compound & space group & case & functional & remark & result & lab value \\
\hline
AsIn$_{2}$Sb & No. 115 & - & PBE0 & - & theoretical smallest direct gap 0.815 eV & InAs0.50Sb0.50 (alloy, zinc blende, F-43m): band gap = 0.11 eV (film, 5 K, magneto-infrared transmission) \\
Al4PAs3 & Cc & - & GFN1-xTB (tight binding) & - & volume 22 Å³ per atom & - \\
NbCl4 & C2/m & at 1 GPa & HSE06@PBE & - & theoretical smallest direct gap 1.926 eV & - \\
Ru & - & - & AM05 & - & elastic Debye temperature 587.7 K & Debye temperature = 580 K (A3) \\
Ba2InTaO6 & Fm-3m & - & HSE06@PBE & - & theoretical band gap 6.1 eV & - \\
Ag$_{3}$Se$_{2}$ & No. 113 & - & PBEsol & - & density of states within about 0.2 eV of the Fermi level 0.846 states/eV per atom & - \\
GeMnO$_{3}$ ilmenite & - & P = 20 GPa & PBEsol & - & largest spin moment on one atom 4.318 μB & GeMnO3 (R-3) at ambient pressure: ordered moment = 4.6 μB (for Mn, 4.2 K, time-of-flight neutron powder diffraction) \\
O$_{3}$SnSr & No. 74 & biaxially strained by -0.75% in the (001) plane & PBE+D3(BJ) & - & volume 14 Å³ per atom & unstrained O3SnSr (Pnma): volume = 13.07 Å³/atom (diffraction) \\
MoS$_{3}$TeW & No. 156 & biaxially strained by +0.8% in the (0001) plane & MACE-MPA-0+D3(BJ) (machine-learned potential) & - & energy relative to the unstrained cell 1.938 meV/atom; mean in-plane stress, positive in tension 1.992 GPa & - \\
O$_{6}$Pb$_{2}$TiZr & No. 25 & - & MACE-MPA-0 (machine-learned potential) & doubtful: it relaxed to a cell whose proportions differ from the given one's by over 8% & shear modulus (Hill average) 24.08 GPa; Young's modulus (Hill average) 64.12 GPa; Poisson's ratio (Hill average) 0.332; longitudinal speed of sound in a polycrystal 3.612 km/s; transverse speed of sound in a polycrystal 1.813 km/s; elastic Debye temperature 247.0 K & PbZr0.5Ti0.5O3 (alloy): shear modulus = 30 GPa (ceramic, sample possibly porous) \\
W4Mo3 & C2/m & - & PBEsol & - & formation energy 0.0 eV per atom & - \\
MgZnSe2 & R3m & - & MACE-MPA-0 (machine-learned potential) & - & lowest optical phonon at the zone centre (negative if imaginary) 52.52 cm⁻¹ & - \\
KFeSe2 & C2/c & - & PBE & not the ground state & volume 28 Å³ per atom & - \\
GaInN$_{2}$ & No. 156 & +2.4% strain along [0001], no Poisson relaxation & GFN1-xTB (tight binding) & - & energy relative to the unstrained cell 4.308 meV/atom; uniaxial stress, positive in tension 3.785 GPa & - \\
TaMo2 & P-3m1 & - & PBE & without LO-TO splitting & highest zone-center phonon frequency 223 cm⁻¹ & - \\
NaCr7O12 & Im-3 & - & PBE+U & - & formation energy -2.1 eV per atom & - \\